DFT results

formula  space group  expt.  functional  remark  result
CdCl2  P-3m1  CdCl2 (phase not stated): band gap 6.7 eV (35 K, approximate, onset of interband transition above exciton peak, reflectance)  G0W0 with the Bethe-Salpeter equation (from r²SCAN)  estimated for the indirect exciton, with the direct one at 5.49 eV  calculated G0W0+BSE optical gap 5.35 eV
K3VO4  Pnma  K3VO4 (I-42m): volume 17.82 Å³/atom (diffraction)  r2SCAN meta-GGA  -  average volume per atom 18.1 A^3/atom
KNdCuO3  C2/m  -  r2SCAN meta-GGA  4f moments left out  net spin moment 0.00 μB/atom
HO-Si(O)(O)-Si-CH3 dimer structure at ε = +0.5%  -  -  DFT (PBE)  -  E_strain + E_steric 0.56 eV per dimer; IP 4.24 eV
SnGe2S6  Ccce  -  G0W0@r²SCAN  -  calculated G0W0 band gap 2.36 eV
CdBrCl  P3m1  -  r²SCAN+rVV10  -  average volume per atom 26.7 A^3/atom
Ba3Nd8CdPd4O20  I4  -  r2SCAN meta-GGA  4f moments left out  net spin moment 0.00 μB/atom
CuBe2GaTe4  I-4  -  HSE06+D3  -  net spin moment 0.00 μB/atom